Relaxed structures from a DFT study of interstitial Au in Y3Al5O12 (Ia-3d)

They can include metastable forms and reference structures, such as a clean host or a free molecule. Learned potentials proposed many of the starting structures, and made any amorphous part.

A periodic cell (Al20AuO48Y12, charge +3), relaxed in r2SCAN with forces of up to 0.13 eV/Å left:
81
Lattice="6.0052 6.0052 -6.0052 6.0052 6.0052 6.0052 6.0052 -6.0052 -6.0052" pbc="T T T"
O 11.599 0.627 -10.162
Al 10.492 0.039 -8.945
O 13.227 2.369 -8.62
O 9.363 1.258 -8.318
Al 12.056 2.961 -7.462
O 8.259 3.707 -7.453
O 7.788 -0.382 -6.633
O 6.524 -4.251 -6.393
O 12.599 4.245 -6.357
O 11.457 1.795 -6.229
Al 6.015 -0.006 -6.002
Y 8.985 1.469 -5.99
Y 14.951 4.517 -5.979
Al 8.91 4.617 -6.042
Al 9.004 -1.46 -5.932
Al 17.884 6.022 -5.882
O 6.68 1.827 -5.664
O 7.706 5.692 -5.405
O 13.739 6.385 -5.356
O 10.221 -0.311 -5.335
O 9.428 3.397 -4.897
O 8.359 -2.616 -4.779
O 14.406 2.492 -4.731
Y 11.605 3.342 -4.578
Y 6.017 -2.995 -4.488
Al 6.073 3.015 -4.487
O 6.357 -0.602 -4.224
O 11.598 5.488 -4.203
O 8.563 1.227 -3.622
O 9.338 7.239 -3.602
O 15.32 4.843 -3.532
Al 13.579 1.668 -3.42
O 13.238 8.393 -3.373
O 4.9 2.434 -3.325
O 7.229 3.661 -3.34
Al 3.139 -3.094 -3.113
Al 8.957 -2.994 -3.005
Y 4.538 0.016 -2.99
Al 7.47 -0.006 -2.997
Y 10.397 -0.001 -2.979
Al 8.911 2.988 -2.988
Y 7.483 6.011 -3.001
Al 10.463 6.057 -2.979
Y 13.474 6.138 -3.014
Al 3.351 3.191 -2.848
O 10.688 2.375 -2.692
O 13.106 3.276 -2.748
O 4.818 -2.47 -2.569
O 8.594 -1.216 -2.386
O 9.394 4.773 -2.443
O 2.84 1.387 -2.323
O 6.374 0.617 -1.773
O 5.617 5.423 -1.753
O 11.617 6.625 -1.779
Al 11.863 2.94 -1.486
Y 6.081 3.009 -1.445
Y 11.787 8.93 -1.44
O 8.376 2.634 -1.204
O 9.542 8.66 -1.202
O 3.689 3.475 -1.122
O 4.201 -0.35 -0.575
O 10.111 0.344 -0.55
O 7.79 6.341 -0.583
O 11.403 4.226 -0.401
Y 9.074 4.493 -0.073
Al 5.989 0.065 -0.021
Y 3.006 1.547 0.043
Al 8.938 1.49 0.012
Al 6.009 5.965 -0.016
Al 9.022 7.464 -0.044
O 5.381 1.803 0.374
O 6.603 4.231 0.419
O 11.285 10.187 0.493
O 10.274 6.422 0.573
O 9.685 2.548 1.176
Al 5.978 2.998 1.523
O 6.506 6.45 1.996
O 8.968 4.663 2.163
O 4.738 3.585 2.626
Au 7.436 5.084 3.274
O 5.935 5.283 4.437

A periodic cell (Al20AuO48Y12, atomic moments summing to 0.8 μB), relaxed in r2SCAN with forces of up to 0.23 eV/Å left:
81
Lattice="6.0052 6.0052 -6.0052 6.0052 6.0052 6.0052 6.0052 -6.0052 -6.0052" pbc="T T T"
Al 11.985 0.024 -11.966
O 11.639 0.633 -10.184
Al 9.017 3.003 -8.974
Al 8.97 -2.899 -8.905
Al 10.55 0.08 -8.914
O 13.252 2.391 -8.592
O 9.365 1.257 -8.341
Al 12.008 2.974 -7.471
O 8.385 3.397 -7.23
O 7.735 -0.362 -6.626
O 12.552 4.243 -6.392
O 6.586 -4.224 -6.329
O 11.315 1.779 -6.349
Al 8.921 -1.511 -5.997
Y 8.969 1.509 -6.011
Al 9.016 4.505 -6.019
Y 14.999 4.489 -6
Al 6.087 -0.108 -5.892
Al 11.791 -0.054 -5.915
O 6.552 1.795 -5.681
O 10.092 -0.379 -5.396
O 7.789 5.625 -5.421
O 13.8 6.382 -5.415
O 9.594 3.292 -4.883
O 8.347 -2.632 -4.784
O 14.243 3.119 -4.556
Al 5.946 2.983 -4.506
Y 5.996 -3.03 -4.445
Y 11.906 3.141 -4.429
O 6.42 -0.661 -4.16
O 11.714 5.465 -4.25
O 12.129 0.504 -4.082
O 9.401 7.263 -3.699
O 8.591 1.207 -3.589
O 7.185 3.551 -3.385
O 15.416 4.889 -3.434
O 13.199 8.385 -3.362
O 4.734 2.421 -3.349
Y 7.549 5.896 -3.127
Al 10.477 5.982 -3.146
Al 9.008 -2.973 -3.035
Y 4.476 0.038 -2.988
Al 7.49 -0.009 -2.955
Al 8.987 2.951 -3.032
Y 13.533 6.007 -2.998
Y 10.423 0.017 -2.885
O 9.487 4.638 -2.81
O 4.786 -2.407 -2.607
O 10.761 2.341 -2.588
O 13.136 3.704 -2.473
O 8.601 -1.225 -2.362
O 2.577 1.262 -2.383
O 6.351 0.643 -1.792
O 5.715 5.461 -1.727
O 11.4 6.624 -1.737
Y 6.007 3.024 -1.502
Y 12.11 9.199 -1.529
Al 11.931 2.985 -1.437
O 8.635 6.163 -1.303
O 9.82 8.797 -1.295
O 8.396 2.683 -1.187
O 3.603 3.387 -1.165
Al 9.934 7.17 -0.758
O 4.203 -0.342 -0.596
O 10.214 0.389 -0.567
O 11.36 4.189 -0.292
Al 6.017 0.025 -0.027
Y 2.977 1.508 -0.007
Al 8.996 1.522 0.016
Y 8.939 4.515 0.146
O 5.406 1.801 0.346
O 6.572 4.238 0.381
O 11.4 10.261 0.418
Au 7.882 7.277 0.537
O 10.4 6.313 0.705
O 9.587 2.614 1.268
Al 5.983 2.994 1.498
O 8.604 4.788 2.468
O 4.794 3.672 2.589
Al 7.457 6.04 3.014
O 6.365 5.431 4.274

A periodic cell (Al20AuO48Y12, charge +5), relaxed in r2SCAN with forces of up to 0.24 eV/Å left:
81
Lattice="6.0052 6.0052 -6.0052 6.0052 6.0052 6.0052 6.0052 -6.0052 -6.0052" pbc="T T T"
O 11.672 0.586 -10.277
Al 10.527 0.044 -9.025
Al 9.012 3.021 -8.908
O 13.264 2.383 -8.569
O 9.386 1.234 -8.387
Al 12.045 2.979 -7.392
O 8.375 3.399 -7.192
Al 6.975 -2.445 -6.94
O 7.679 -0.574 -6.66
O 11.391 1.792 -6.284
O 12.684 4.16 -6.269
Al 9.103 -1.48 -6.038
Al 12.025 0.068 -5.985
Y 9.038 1.54 -6.019
Al 9.067 4.512 -6.031
Al 6.218 5.882 -5.925
Y 15.084 4.459 -5.792
Al 11.963 5.815 -5.836
O 6.636 1.804 -5.645
O 8.014 -2.727 -5.355
O 10.221 -0.353 -5.409
O 7.928 5.726 -5.415
O 13.714 6.255 -5.294
O 9.638 3.381 -4.823
O 14.444 2.603 -4.714
Al 6.009 2.987 -4.503
Y 12.075 2.957 -4.359
Y 5.988 -3.023 -4.282
O 6.287 -0.626 -4.28
O 12.417 0.588 -4.176
O 11.59 5.341 -4.121
O 8.608 1.222 -3.693
O 15.444 4.783 -3.58
O 9.409 7.258 -3.563
O 4.826 2.336 -3.36
O 7.193 3.646 -3.376
O 13.285 8.425 -3.38
Al 7.538 -0.075 -3.212
Al 8.943 3.083 -3.17
Y 10.51 -0.122 -3.146
Y 4.506 -0.008 -2.952
Al 3.065 2.964 -2.992
Y 7.536 6.037 -2.955
Y 13.521 6.053 -3.02
Al 10.494 5.976 -2.912
Al 9.077 8.921 -2.791
O 8.62 -1.327 -2.659
O 10.658 2.292 -2.699
O 13.349 3.612 -2.606
O 4.806 -2.403 -2.517
O 9.329 4.776 -2.377
O 2.657 1.218 -2.251
O 6.691 0.595 -1.767
O 5.644 5.475 -1.776
O 11.64 6.623 -1.741
Y 5.9 3.216 -1.544
Y 12.042 9.023 -1.516
O 8.459 2.712 -1.204
O 3.72 3.389 -1.215
O 9.672 8.681 -1.102
O 9.747 0.45 -0.955
Al 8.055 1.06 -0.745
Au 10.431 2.322 -0.744
O 4.326 -0.41 -0.622
O 7.777 6.434 -0.586
O 12.315 1.802 -0.451
O 11.343 4.101 -0.44
Al 11.94 6.151 0.033
Al 9.007 7.517 0.045
Y 3.296 1.476 0.088
Y 8.841 4.611 0.182
O 5.549 1.748 0.301
O 6.594 4.246 0.376
O 11.433 10.255 0.391
O 10.196 6.36 0.63
O 9.812 2.725 1.175
Al 6.064 2.973 1.489
O 8.65 4.808 2.481
O 4.767 3.521 2.564
Al 7.503 6.043 3.107
O 6.306 5.427 4.279

A periodic cell (Al20AuO48Y12, atomic moments summing to 0.8 μB), relaxed in r2SCAN with forces of up to 0.25 eV/Å left:
81
Lattice="6.0052 6.0052 -6.0052 6.0052 6.0052 6.0052 6.0052 -6.0052 -6.0052" pbc="T T T"
O 11.586 0.64 -10.223
Al 10.533 0.006 -8.99
O 13.23 2.331 -8.668
O 9.409 1.206 -8.381
Al 12.043 2.908 -7.471
O 8.234 3.206 -7.31
O 7.808 -0.375 -6.56
O 6.584 -4.189 -6.411
O 13.039 3.85 -6.353
O 11.419 1.675 -6.333
Al 8.482 4.486 -6.163
Al 9.011 -1.518 -5.968
Y 9.037 1.482 -5.986
Y 15.122 4.471 -5.994
Al 6.026 -0.015 -5.948
O 6.601 1.751 -5.571
Au 10.802 4.473 -5.63
O 10.24 -0.421 -5.369
O 13.981 6.387 -5.395
O 7.645 5.724 -5.274
O 8.385 -2.64 -4.775
O 9.033 3.346 -4.837
Y 6.01 -3.002 -4.489
Y 12.46 2.623 -4.471
Al 6.03 2.98 -4.46
O 6.386 -0.629 -4.165
O 12.422 0.421 -4.199
O 11.827 5.846 -4.108
O 15.44 4.777 -3.578
O 9.384 7.231 -3.613
O 8.652 1.173 -3.54
O 13.234 8.358 -3.437
O 4.837 2.358 -3.308
O 7.159 3.631 -3.264
Y 4.488 0.008 -3.022
Y 10.526 -0.032 -2.997
Al 3.081 3.025 -2.976
Al 8.98 2.999 -3.008
Y 7.519 6.007 -2.999
Al 10.537 6.076 -2.951
Al 9.003 8.99 -3.004
Al 15.022 8.976 -3.019
Al 7.523 -0.042 -2.948
Y 13.578 5.991 -2.884
O 10.848 2.414 -2.764
O 4.819 -2.453 -2.602
O 13.254 3.677 -2.636
O 8.677 -1.249 -2.391
O 9.426 4.796 -2.435
O 5.648 5.392 -1.776
O 6.392 0.544 -1.701
O 11.649 6.608 -1.689
Al 11.997 3.043 -1.546
Y 5.986 3.054 -1.497
Y 11.98 8.907 -1.519
O 8.469 2.632 -1.214
O 3.607 3.376 -1.196
O 9.659 8.597 -1.245
O 3.478 -0.353 -1.077
O 10.285 0.368 -0.665
O 7.824 6.379 -0.573
O 11.414 4.219 -0.37
Al 11.974 0.038 0.023
Y 2.92 1.496 -0.029
Al 9.133 1.524 -0.024
Y 9.028 4.497 0.012
Al 6.011 5.926 -0.001
Al 9.096 7.474 -0.025
Al 6.285 0.309 0.126
O 5.372 1.854 0.321
O 6.645 4.191 0.349
O 11.456 10.189 0.382
O 10.252 6.33 0.631
O 9.666 2.641 1.213
O 8.654 8.604 1.24
Al 6.014 3.019 1.503
O 8.671 4.745 2.372
O 4.806 3.607 2.632
Al 7.568 5.926 3.065
O 8.519 7.335 3.473
O 6.456 5.346 4.293

A periodic cell (Al20AuO48Y12, charge +2, atomic moments summing to 0.9 μB), relaxed in r2SCAN with forces of up to 0.14 eV/Å left:
81
Lattice="6.0052 6.0052 -6.0052 6.0052 6.0052 6.0052 6.0052 -6.0052 -6.0052" pbc="T T T"
O 11.612 0.617 -10.167
Al 9.138 2.921 -9.082
Al 10.497 0.022 -8.958
O 13.239 2.379 -8.631
O 9.364 1.23 -8.362
Al 12.058 2.989 -7.491
O 8.367 3.486 -7.322
O 7.774 -0.379 -6.656
O 6.536 -4.255 -6.382
O 11.358 1.829 -6.353
O 12.622 4.22 -6.341
Al 8.989 -1.457 -5.951
Al 6.014 -0.002 -6.007
Al 11.98 0.024 -6.011
Y 8.955 1.504 -6.021
Y 14.968 4.519 -5.985
Al 8.928 4.567 -6.028
Al 17.891 6.011 -5.892
O 6.648 1.812 -5.645
O 10.186 -0.304 -5.36
O 7.718 5.665 -5.415
O 13.734 6.379 -5.347
O 8.364 -2.621 -4.79
O 9.455 3.397 -4.82
O 14.478 2.478 -4.696
Y 11.628 3.23 -4.582
Y 6.015 -2.992 -4.495
Al 6.067 3.009 -4.474
O 6.373 -0.598 -4.227
O 12.292 0.771 -4.219
O 11.602 5.431 -4.191
O 8.563 1.239 -3.603
O 9.348 7.231 -3.609
O 15.321 4.829 -3.546
Al 13.585 1.587 -3.434
O 13.238 8.405 -3.372
O 4.902 2.428 -3.309
O 7.222 3.665 -3.329
Al 8.971 -2.989 -3.011
Y 4.544 -0.007 -2.986
Al 7.479 -0.001 -2.992
Y 10.416 0.018 -2.994
Al 8.914 3.003 -2.969
Y 7.484 6.019 -2.99
Al 10.469 6.039 -2.982
Y 13.473 6.131 -3.024
Al 3.318 3.167 -2.876
O 13.137 3.228 -2.744
O 4.842 -2.438 -2.604
O 10.664 2.409 -2.628
O 8.602 -1.215 -2.391
O 9.37 4.798 -2.403
O 2.855 1.365 -2.314
O 6.376 0.596 -1.758
O 5.618 5.421 -1.752
O 11.619 6.636 -1.79
Al 11.888 2.941 -1.482
Y 6.062 3.025 -1.436
Y 11.835 8.963 -1.444
O 8.344 2.644 -1.18
O 9.559 8.666 -1.205
O 3.67 3.468 -1.139
O 4.208 -0.372 -0.561
O 7.779 6.379 -0.578
O 10.103 0.353 -0.531
O 11.416 4.227 -0.399
Al 5.988 0.04 -0.002
Y 3 1.527 0.039
Al 8.929 1.496 0.024
Y 9.059 4.499 -0.047
Al 9.042 7.472 -0.046
O 5.392 1.803 0.387
O 6.585 4.273 0.437
O 11.295 10.187 0.501
O 10.275 6.408 0.564
O 9.683 2.547 1.186
Al 5.983 3.019 1.528
O 8.993 4.658 2.167
O 4.737 3.585 2.626
Au 7.447 5.124 3.261
O 5.922 5.297 4.43

A periodic cell (Al40AuO96Y24, charge +3), relaxed in r2SCAN:
161
Lattice="0 0 -12.0104 0 12.0104 0 12.0104 0 0" pbc="T T T"
Al 3.03 4.514 -12
O 5.406 1.788 -11.659
O 0.642 7.807 -11.65
O 6.619 4.217 -11.627
O 11.399 10.226 -11.631
O 7.798 0.358 -11.412
O 4.253 5.664 -11.375
O 10.272 6.393 -11.427
O 1.762 11.67 -11.412
O 9.704 2.517 -10.872
O 2.4 3.382 -10.8
O 8.42 8.49 -10.775
O 3.482 9.417 -10.805
Y 5.626 9.349 -10.582
Y 0.047 3 -10.528
Al 6.002 2.988 -10.516
Al 0.091 9.047 -10.526
O 11.638 0.598 -10.215
O 0.375 5.396 -10.22
O 5.629 11.498 -10.206
O 6.532 6.429 -10.014
O 8.957 4.64 -9.865
O 3.36 1.225 -9.616
O 2.583 7.233 -9.607
O 9.348 10.835 -9.568
Al 7.609 7.662 -9.457
O 7.252 2.376 -9.397
O 4.775 3.572 -9.394
O 10.924 8.474 -9.363
O 1.244 9.661 -9.349
Al 9.158 2.892 -9.158
Y 1.5 0.006 -9.008
Al 4.472 0.042 -8.976
Al 10.533 0.035 -8.98
Y 7.497 0.123 -9.031
Al 2.978 3 -9.021
Al 1.487 5.997 -8.995
Y 4.406 5.999 -9.009
Y 10.568 5.989 -9.008
Al 2.941 9.005 -8.971
Al 9.381 9.194 -8.858
O 7.126 9.263 -8.761
Au 7.455 5.07 -8.725
O 4.717 8.365 -8.683
O 1.231 2.383 -8.642
O 10.828 3.546 -8.628
O 9.38 1.243 -8.364
O 2.626 4.787 -8.401
O 8.878 7.386 -8.358
O 3.401 10.787 -8.397
O 5.635 0.612 -7.786
O 0.377 6.607 -7.773
O 11.64 11.408 -7.776
O 5.946 5.299 -7.577
Al 0.033 2.976 -7.495
Al 5.882 8.934 -7.48
Y 0.1 8.995 -7.453
Y 5.793 2.92 -7.439
O 8.287 3.697 -7.44
O 3.563 2.627 -7.213
O 2.392 8.652 -7.181
O 9.695 9.464 -7.131
O 7.788 11.616 -6.661
O 1.787 0.362 -6.604
O 10.217 5.658 -6.612
O 4.143 6.403 -6.511
O 11.403 1.775 -6.369
O 0.605 4.213 -6.374
O 6.571 7.755 -6.384
O 5.398 10.215 -6.396
Al 0.009 0.003 -5.989
Al 2.979 1.499 -5.978
Y 9.036 1.47 -5.981
Y 2.967 4.519 -5.963
Al 8.991 4.574 -5.999
Al 11.998 5.998 -5.986
Y 9.032 7.532 -5.955
Y 3.004 10.53 -5.964
Al 6.013 11.992 -6.001
Al 5.903 6.011 -5.877
Al 2.946 7.524 -5.93
Al 8.992 10.538 -5.942
O 6.658 1.796 -5.655
O 11.399 7.794 -5.619
O 0.605 10.231 -5.61
O 5.316 4.173 -5.528
O 4.235 0.387 -5.412
O 7.751 5.661 -5.403
O 1.74 6.381 -5.354
O 10.201 11.677 -5.368
O 9.544 3.354 -4.883
O 2.388 2.63 -4.769
O 3.606 8.66 -4.757
O 8.373 9.38 -4.776
Y 0.019 2.997 -4.504
Al 6.007 2.965 -4.473
Y 5.992 9.014 -4.477
Al 12.003 9.01 -4.486
O 0.373 0.608 -4.21
O 11.62 5.372 -4.222
O 5.618 6.636 -4.162
O 6.375 11.401 -4.232
O 8.634 1.208 -3.631
O 3.355 4.795 -3.581
O 9.371 7.222 -3.607
O 2.65 10.81 -3.596
O 7.219 3.604 -3.368
O 1.215 8.408 -3.368
O 10.778 9.62 -3.373
O 4.79 2.364 -3.346
Al 1.504 0.007 -2.993
Y 4.504 0.009 -2.997
Y 10.518 -0.001 -2.998
Al 3 3.004 -2.987
Al 8.989 2.989 -3.032
Y 1.488 6.001 -2.996
Al 4.48 6.002 -2.973
Y 7.504 5.994 -3.009
Al 10.512 6.007 -3.016
Al 3.002 9.015 -2.988
Al 9.003 9.013 -3
Al 7.506 12.006 -3.015
O 10.777 2.413 -2.663
O 1.214 3.605 -2.629
O 7.231 8.381 -2.613
O 4.805 9.592 -2.588
O 2.636 1.215 -2.372
O 9.375 4.781 -2.445
O 3.369 7.226 -2.357
O 8.624 10.791 -2.39
O 6.384 0.61 -1.8
O 5.634 5.407 -1.777
O 11.634 6.614 -1.792
O 0.374 11.395 -1.786
Y 6.004 3.007 -1.503
Al 12.003 2.999 -1.518
Y 0 9.013 -1.512
Al 6.036 8.983 -1.476
O 8.398 2.61 -1.245
O 3.625 3.386 -1.206
O 9.609 8.658 -1.218
O 2.377 9.38 -1.229
O 10.212 0.314 -0.643
O 1.804 5.637 -0.588
O 7.805 6.343 -0.597
O 4.223 11.626 -0.579
O 0.582 1.784 -0.382
O 11.42 4.224 -0.384
O 6.617 10.245 -0.361
O 5.469 7.806 -0.235
Al 9.012 1.46 -0.067
Y 9.091 4.462 -0.111
Al 9.067 7.457 -0.083
Al 2.93 10.546 -0.05
Al 12.002 0.005 -0.005
Al 6.021 0.057 -0.049
Y 2.996 1.517 -0.01
Al 0.018 6.01 -0.007
Al 6.016 5.952 -0.048
Y 2.959 7.505 -0.023
Y 9.01 10.5 -0.027

A periodic cell (Al40AuO96Y24, charge +1), relaxed in r2SCAN:
161
Lattice="0 0 -12.0104 0 12.0104 0 12.0104 0 0" pbc="T T T"
Al 12.004 0.014 -11.99
Y 3.003 1.5 -12.009
Y 2.944 7.534 -11.984
Al 3.004 10.534 -12.003
Y 9.03 4.418 -11.943
Al 0.108 5.878 -11.915
Al 5.733 5.937 -11.942
O 5.415 1.813 -11.652
Au 7.938 7.461 -11.668
O 0.564 7.786 -11.705
O 6.59 4.279 -11.649
O 11.421 10.248 -11.627
O 7.79 0.338 -11.413
O 4.072 5.615 -11.371
O 10.397 6.268 -11.402
O 1.784 11.649 -11.398
O 9.611 2.579 -10.777
O 2.366 3.35 -10.798
O 3.558 9.397 -10.775
Y 0.001 2.949 -10.497
Al 5.995 3.027 -10.51
O 8.148 9.041 -10.541
Al 11.977 8.995 -10.523
Y 5.871 9.181 -10.423
O 11.647 0.621 -10.207
O 0.439 5.344 -10.191
O 6.245 6.521 -10.177
O 5.613 11.45 -10.22
O 3.372 1.224 -9.611
O 8.632 4.799 -9.63
O 2.608 7.229 -9.602
O 9.4 10.842 -9.528
O 7.213 2.412 -9.394
O 4.777 3.62 -9.381
O 10.742 8.408 -9.397
O 1.187 9.593 -9.383
Y 1.506 0 -9.001
Al 4.495 0.025 -8.981
Y 7.512 0.003 -8.997
Al 10.523 0.039 -8.972
Al 2.998 3 -9.003
Al 9.002 2.997 -8.999
Al 1.511 5.996 -8.974
Al 7.475 5.99 -8.995
Y 10.498 6.039 -9.032
Al 2.961 9.011 -8.981
Y 4.463 6.018 -8.924
Al 8.964 9.091 -8.908
O 1.218 2.39 -8.639
O 10.786 3.616 -8.649
O 4.75 8.412 -8.59
O 7.149 9.719 -8.476
O 9.373 1.239 -8.376
O 2.635 4.784 -8.374
O 8.588 7.242 -8.418
O 3.369 10.799 -8.4
O 5.635 0.607 -7.774
O 6.363 5.392 -7.769
O 0.353 6.623 -7.813
O 11.659 11.408 -7.785
Y 5.996 2.998 -7.506
Al 12.008 3.005 -7.524
Y 11.997 9.021 -7.517
Al 5.951 9.016 -7.435
O 3.61 2.631 -7.219
O 8.376 3.377 -7.248
O 2.381 8.639 -7.209
O 9.62 9.38 -7.187
O 1.802 0.369 -6.613
O 10.219 5.643 -6.626
O 4.215 6.378 -6.602
O 7.786 11.653 -6.577
O 11.425 1.78 -6.397
O 0.617 4.218 -6.409
O 6.593 7.785 -6.342
O 5.355 10.227 -6.305
Al 0.021 6.004 -6.053
Al 6 0.002 -5.985
Al 3.007 1.503 -6.002
Y 9.013 1.496 -6.031
Y 3.005 4.5 -6.001
Al 9.015 4.487 -6.047
Al 5.992 5.999 -6.002
Al 3.002 7.513 -5.999
Y 8.994 7.507 -6.028
Y 3.003 10.517 -5.988
Al 9.003 10.525 -5.989
Al 0.013 12.009 -6.014
O 11.417 7.778 -5.651
O 0.627 10.217 -5.653
O 6.605 1.787 -5.638
O 5.387 4.214 -5.627
O 4.214 0.382 -5.373
O 7.796 5.615 -5.431
O 1.798 6.372 -5.414
O 10.231 11.652 -5.412
O 9.634 3.331 -4.862
O 2.402 2.642 -4.789
O 3.604 8.626 -4.775
O 8.396 9.379 -4.791
Y 0.015 2.972 -4.535
Al 5.986 2.985 -4.511
Al 0.025 8.994 -4.535
Y 6.014 9.008 -4.465
O 11.726 5.371 -4.292
O 0.387 0.6 -4.238
O 5.627 6.593 -4.211
O 6.369 11.401 -4.198
O 9.393 7.209 -3.66
O 8.635 1.201 -3.617
O 3.368 4.806 -3.585
O 2.632 10.785 -3.591
O 4.783 2.404 -3.359
O 7.211 3.576 -3.384
O 1.217 8.372 -3.368
O 10.836 9.666 -3.448
Al 10.491 5.9 -3.224
Y 7.517 5.912 -3.132
Al 9.034 9.046 -3.056
Al 1.515 0.02 -3.021
Y 10.512 0.005 -3.03
Al 3.001 3.002 -3.001
Al 9.025 2.95 -3.049
Y 1.512 5.995 -3.023
Al 4.506 6.019 -2.978
Al 3.027 8.995 -3.004
Y 4.51 12.005 -2.995
Al 7.505 12.007 -2.996
O 10.818 2.333 -2.662
O 1.209 3.607 -2.638
O 9.46 4.659 -2.628
O 7.252 8.392 -2.602
O 4.796 9.579 -2.617
O 2.639 1.222 -2.4
O 3.357 7.214 -2.373
O 8.641 10.793 -2.403
O 6.379 0.627 -1.789
O 11.404 6.568 -1.813
O 0.387 11.438 -1.792
O 5.665 5.459 -1.745
Y 0.118 9.203 -1.552
Al 0.002 2.955 -1.521
Y 6.018 2.994 -1.512
Al 6.005 8.971 -1.47
O 9.851 8.764 -1.335
O 8.417 2.63 -1.204
O 3.603 3.382 -1.216
O 2.421 9.398 -1.213
O 8.411 6.193 -1.12
Al 9.961 7.108 -0.877
O 1.75 5.628 -0.657
O 10.226 0.349 -0.603
O 4.214 11.661 -0.603
O 0.615 1.765 -0.373
O 11.433 4.158 -0.366
O 6.545 10.239 -0.383
O 5.311 7.775 -0.324
Al 6.009 0.015 -0.014
Al 9.005 1.462 -0.002
Al 2.925 4.469 -0.015
Y 9.007 10.467 0

A periodic cell (Al40AuO96Y24, atomic moments summing to 0.8 μB), relaxed in r2SCAN with forces of up to 0.13 eV/Å left:
161
Lattice="0 0 -12.0104 0 12.0104 0 12.0104 0 0" pbc="T T T"
Al 12.002 0.035 -11.985
Y 3.002 1.506 -12.005
Y 2.965 7.539 -11.969
Al 3.01 10.538 -11.991
Y 8.94 4.507 -11.879
Al 0.102 5.899 -11.911
Al 5.775 5.949 -11.937
O 0.576 7.81 -11.683
O 5.391 1.798 -11.644
O 6.553 4.235 -11.629
O 11.431 10.271 -11.615
Au 7.857 7.283 -11.543
O 7.789 0.376 -11.415
O 4.087 5.621 -11.386
O 1.788 11.661 -11.394
O 10.415 6.304 -11.334
O 9.602 2.622 -10.766
O 2.371 3.357 -10.79
O 3.569 9.41 -10.76
O 8.267 9.085 -10.592
Al 5.968 3.003 -10.493
Y 11.997 2.98 -10.496
Al 11.988 9.02 -10.51
Y 5.932 9.145 -10.431
O 11.655 0.645 -10.199
O 0.446 5.346 -10.184
O 5.625 11.444 -10.215
O 6.15 6.526 -10.083
O 3.377 1.227 -9.602
O 8.615 4.799 -9.572
O 2.605 7.238 -9.584
O 9.417 10.883 -9.488
O 7.201 2.406 -9.382
O 4.764 3.615 -9.36
O 10.768 8.428 -9.373
O 1.201 9.615 -9.372
Y 1.513 0.012 -8.995
Al 4.504 0.022 -8.981
Y 7.521 0.008 -9.005
Al 10.539 0.072 -8.956
Al 2.992 3.004 -8.991
Al 8.996 3.014 -8.985
Al 1.504 6.005 -8.964
Al 7.459 6.016 -8.977
Y 10.492 6.054 -9.014
Al 2.977 9.027 -8.974
Y 4.44 6.023 -8.881
Al 8.987 9.113 -8.927
O 1.217 2.402 -8.633
O 10.789 3.633 -8.631
O 4.749 8.437 -8.577
O 7.165 9.703 -8.495
O 9.38 1.264 -8.368
O 2.613 4.783 -8.355
O 8.595 7.256 -8.403
O 3.37 10.813 -8.385
O 5.638 0.609 -7.772
O 0.351 6.631 -7.799
O 11.672 11.426 -7.776
O 6.361 5.389 -7.74
Al 0.005 3.021 -7.511
Y 5.997 3.013 -7.494
Y 12.006 9.036 -7.507
Al 5.963 9.025 -7.437
O 3.604 2.64 -7.204
O 8.363 3.383 -7.239
O 2.387 8.648 -7.197
O 9.63 9.391 -7.184
O 1.808 0.378 -6.604
O 10.223 5.655 -6.606
O 4.214 6.383 -6.581
O 7.784 11.651 -6.585
O 11.447 1.783 -6.395
O 0.613 4.232 -6.385
O 6.594 7.792 -6.339
O 5.365 10.235 -6.306
Al 0.023 0.012 -6.004
Al 6.001 0.006 -5.984
Al 3.006 1.512 -5.988
Y 9.016 1.493 -6.047
Y 3 4.509 -5.979
Al 9.023 4.486 -6.037
Al 0.021 6.024 -6.029
Al 5.996 6.002 -5.987
Al 3.006 7.523 -5.984
Y 8.996 7.522 -6.021
Y 3.009 10.526 -5.984
Al 9.006 10.531 -5.991
O 11.432 7.803 -5.653
O 6.599 1.787 -5.636
O 5.378 4.216 -5.608
O 0.635 10.232 -5.642
O 4.214 0.389 -5.366
O 7.799 5.615 -5.433
O 1.803 6.384 -5.403
O 10.235 11.657 -5.412
O 9.654 3.276 -4.918
O 2.396 2.648 -4.777
O 3.609 8.642 -4.768
O 8.389 9.402 -4.79
Al 5.976 2.978 -4.503
Y 11.997 3.001 -4.52
Al 0.031 9.009 -4.525
Y 6.023 9.008 -4.459
O 11.735 5.431 -4.26
O 0.388 0.61 -4.23
O 5.63 6.603 -4.207
O 6.364 11.409 -4.196
O 9.41 7.259 -3.709
O 8.632 1.197 -3.616
O 3.367 4.811 -3.572
O 2.634 10.795 -3.581
O 4.771 2.402 -3.351
O 7.206 3.557 -3.388
O 1.223 8.388 -3.36
O 10.841 9.677 -3.436
Al 10.487 5.964 -3.176
Al 9.022 2.938 -3.066
Y 7.548 5.897 -3.141
Al 1.513 0.028 -3.012
Y 4.508 0 -2.984
Al 7.501 -0.001 -2.995
Y 10.514 0.009 -3.026
Al 2.991 3.01 -2.99
Y 1.513 6.01 -3
Al 4.518 6.021 -2.97
Al 3.033 9.003 -2.992
Al 9.033 9.046 -3.05
O 9.498 4.624 -2.838
O 10.816 2.319 -2.654
O 1.195 3.617 -2.628
O 7.255 8.402 -2.595
O 4.802 9.591 -2.615
O 2.634 1.229 -2.389
O 3.365 7.22 -2.375
O 8.642 10.804 -2.409
O 6.381 0.631 -1.784
O 5.681 5.441 -1.751
O 11.42 6.629 -1.765
O 0.385 11.45 -1.783
Y 6.019 2.999 -1.503
Al 11.99 2.976 -1.51
Al 6.008 8.97 -1.461
Y 0.118 9.204 -1.536
O 8.664 6.15 -1.318
O 9.839 8.803 -1.31
O 8.419 2.681 -1.206
O 3.594 3.385 -1.212
O 2.425 9.406 -1.205
Al 9.952 7.171 -0.784
O 10.229 0.389 -0.595
O 1.752 5.639 -0.644
O 4.214 11.662 -0.602
O 0.612 1.788 -0.365
O 11.417 4.19 -0.367
O 6.553 10.244 -0.379
O 5.265 7.803 -0.329
Al 6.009 0.015 -0.006
Al 9.006 1.512 -0.001
Al 2.932 4.48 -0.008
Y 9.006 10.497 -0.015
